W2GeSi3 (Cm) by GGA-PBEsol => volume 14 Å^3/atom
alpha-Si3N4 (P31c), -2.25% biaxial strain in the (0001) plane by GFN1-xTB (tight binding) => volume 11 Å^3/atom; vs experimental value: unstrained Si3N4 (P31c): volume = 10.49 Å³/atom (diffraction)
monoclinic HfZrSi$_2$O$_8$ (P2) by r²SCAN => volume 10 Å^3/atom
trigonal SnSi$_4$C$_5$ (P3m1), (11-20)-plane biaxial strain: +1% by GGA-PBE => volume 12 Å^3/atom